Computed values

- galena (PbS) (Fm-3m), -0.75% biaxial strain in the (001) plane: DFT-PBE E_strain 1.548 meV per atom, average in-plane normal stress (+ tensile, − compressive) -1.126 GPa
- barium strontium titanium oxide BaSr2Ti3O9 (Cmmm, orthorhombic): DFT-r2SCAN electron effective mass m* 0.62 m₀
- wolfram (Im-3m, cubic): DFT-PBEsol DOS near EF (about ±0.2 eV) 0.455 states/eV per atom, ⟨vF⟩ 8.165 10⁵ m/s, isotropic shear modulus μ (Hill approximation) 156.2 GPa, polycrystalline Young's modulus (Hill) 404.0 GPa, elastic constant C11 545.5 GPa, elastic constant C12 215.8 GPa [observed: shear modulus 152 GPa (single crystal, same in all directions), Young's modulus 410 GPa (bcc, 293 K), C11 501 GPa (cubic, single crystal, 293 K), C12 204.5 GPa (single crystal, 300 K, adiabatic)]
- GaBNP (P-6m2), +2.4% biaxial strain in the (0001) plane, other dimensions held: RPBE+D3 theoretical direct gap Eg,dir 0.492 eV
- AlBNSb (P-6m2): PBE+D3(BJ) lowest zone-centre optic mode frequency (negative when imaginary) -235.6 cm^-1
- gallium aluminum phosphide GaAlP2 (P3m1, trigonal), -3% uniaxial strain along [11-20]: DFT-r2SCAN E_strain 8.675 meV per atom, tension-positive uniaxial stress -4.594 GPa
- BaNiC2O6 (C2/m): PBE+U a 8.746 Å, b lattice parameter 5.051 Å, cell length c 6.343 Å, conventional unit-cell parameter β 117.2 °
- Zn3SeTe2 (Imm2, orthorhombic): Stillinger-Weber (force field) B0 69 GPa
- Mg2CdZn3Se6 (P3m1): PBE0@PBE theoretical energy gap 2.8 eV
- Chevrel-phase Mo6LiSe8 (R-3, rhombohedral), -4.5% biaxial strain in the (0001) plane: GFN1-xTB (tight binding) DOS near EF (about ±0.4 eV) 0.673 states/eV per atom, E_strain 21.15 meV per atom, average in-plane normal stress (+ tensile, − compressive) -4.181 GPa
- rutile WO2 (P42/mnm), +0.8% biaxial strain in the (001) plane: DFT-PBE volume per atom 11 Å³/atom [observed: unstrained WO2 (P21/c): volume 11.09 Å³/atom (diffraction)]
- Mg-Cu-Zn compound MgCuZn (Imma, orthorhombic), +1.6% biaxial strain in the (001) plane, other dimensions held: DFT-PBEsol DOS near EF (about ±0.2 eV) 0.248 states/eV per atom, E_strain 4.527 meV per atom, average in-plane normal stress (+ tensile, − compressive) 3.138 GPa